Simulation summary

Formula & Symmetry & System & Theory & Remark & Result & experiment \\
\hline
rock-salt MgS & Fm-3m & neutral S vacancy, 32-atom cell, Mg-rich & PET-OMAD-S (machine-learned potential) & - & defect formation energy 1.34 eV & - \\
PbSn$_3$O$_4$ & Amm2 & isolated sheet, 2 layers & HSE06@PBE & - & calculated smallest valence-to-conduction band gap at the same k-point 2.540 eV & - \\
ordered GaSe$_{0.75}$S$_{0.25}$ & P3m1 & neutral S vacancy, 32-atom cell & HSE06@PBE & doubtful & calculated widest gap in the density of states around E$_F$ 0.717 eV & - \\
ordered ZrS$_{1.5}$Se$_{0.5}$ & P3m1 & neutral Se vacancy, 24-atom cell & DFT (LDA) & doubtful: the moment doesn't fit the electron count, so bands are partly filled on this k-mesh & total spin moment m$_s$ of the cell 0.661 μ_B; highest spin magnetic moment among all atomic sites 0.059 μ_B & - \\
Fe2Pt3Ni & P2/m & (001) surface, 19.8 Å film & DFT-PBE & - & calculated bandgap 0.00 eV & - \\
Si$_3$CGe$_2$(100) surface & Imm2 & 5.4 Å film & DFT-PBEsol & - & average nearest-neighbor distance 2.057 Å; z$_{max}$ − z$_{min}$ of the slab's atomic positions 4.557 Å; shortest nearest-neighbor distance 1.803 Å & - \\
TaMoN$_2$(11-20) surface & P3m1 & 6.1 Å film & DFT (r2SCAN) & - & calculated bandgap 0.00 eV & - \\
ScIn$_2$GaO$_6$ & R3 & Al substituting for Ga, 1 in 4 & DFT-PBEsol & - & substitution energy E$_{sub}$ -2.79 eV & - \\
CsCaBr$_3$ (cesium calcium bromide) & P6$_3$/mmc & neutral Ca vacancy, 30-atom cell & DFT (r2SCAN) & - & total spin moment m$_s$ of the cell 2 μ_B & - \\
Si3C2Ge & I-4m2 & (100) surface, 4.9 Å film & DFT-PBE & - & DOS near E$_F$ (about ±0.2 eV) 0.340 states/eV per atom & - \\
ZnIn$_2$S$_4$ (zinc indium sulfide) & Fd-3m & - & DFT (LDA) & - & cell length a 10.46 Å & a = 10.622 Å \\
ordered Cd$_{0.25}$Mg$_{0.75}$O & Amm2 & Ag substituting for Cd, 1 in 4 & DFT-PBEsol & - & substitution energy E$_{sub}$ 2.73 eV & - \\